HfAg4Au4 (Cm) was studied in LDA (remark: doubtful: it includes the strain energy of another functional's geometry), where its energy of mixing from HfAu8 and HfAg8 in the I4/mmm structure equals -45.67 meV/atom. The (100) surface of rubidium palladium hydride Rb2PdH4 (I4/mmm) (15.0 Å thick film) was studied in SOGGA, where its electron affinity equals 2.10 eV. Se_Te in UAsTe (P4/nmm) (1-in-8 replacement) was studied in LDA+SOC, where its density of states within about 0.4 eV of the Fermi level equals 1.922 states/eV per atom, its net spin moment of the cell equals 12.95 μB, its largest spin moment on one atom equals 1.580 μB and its largest orbital moment on one atom, in size equals 2.687 μB. Vac_S (q = 0) (site 1 of 8) in hafnium zirconium titanium sulfide Hf2ZrTiS8 (P3m1) (36-atom supercell) was studied in rVV10 (remark: doubtful: the cell isn't fully relaxed), where its net spin moment of the cell equals 0.195 μB and its largest spin moment on one atom equals 0.047 μB. A sheet of BiSeBr (P3m1) (2 layers) was studied in r2SCAN+D3(BJ) (remark: doubtful), where its electron affinity equals 4.44 eV. In the lab, bulk TaNO (C2/m) shows a smallest direct gap of 2.59 eV (powder, optical). The (001) surface of γ-TaNO (6.4 Å thick film) was studied in r2SCAN, where its computed smallest direct gap equals 2.410 eV. Within HSE06, the (10-11) surface of calcium titanium oxide CaTiO3 (R-3) (8.7 Å thick film) is found to have an electron affinity of 0.93 eV. Within PBEsol, the vanadium gallium carbide V2GaC (R-3m) is found to have a volume of 11.7 Å³/atom. Within PBEsol, Vac_As (q = 0) in SrAsH (R3m) (36-site supercell, all Δμ = 0 relative to the elemental phases) (remark: doubtful) is found to have a formation energy of 1.82 eV. Within r2SCAN+rVV10, Vac_Ni (q = 0) in intermetallic Sc2NiAl (Pmm2) (32-site supercell, all Δμ = 0 relative to the elemental phases) is found to have a formation energy of 1.61 eV. Se_N in hafnium molybdenum nitride HfMoN (P4/nmm) (1-in-8 replacement) was studied in BEEF-vdW (remark: doubtful: it includes the strain energy of another functional's geometry), where its substitution energy equals 4.59 eV. Within HSE06, Zn3AsPO8 (P1) (remark: doubtful: it includes the strain energy of another functional's geometry) is found to have a formation energy of -1.74 eV/atom. IrIn6Se2S (P1) was studied in PBEsol, where its lattice constant a equals 6.485 Å, its lattice constant b equals 6.721 Å and its lattice constant c equals 7.654 Å. Within LDA, the (100) surface of AgCu2PSe4 (I-42m) (8.6 Å thick film) is found to have a computed band gap of 0.77 eV. intermetallic AgPd2Bi (P4/mmm) was studied in PBEsol, where its volume equals 17.8 Å³/atom. The (010) surface of Ga2Al3AsSb4 (Cm) (8.6 Å film) was studied in PBEsol, where its ionization energy equals 4.85 eV.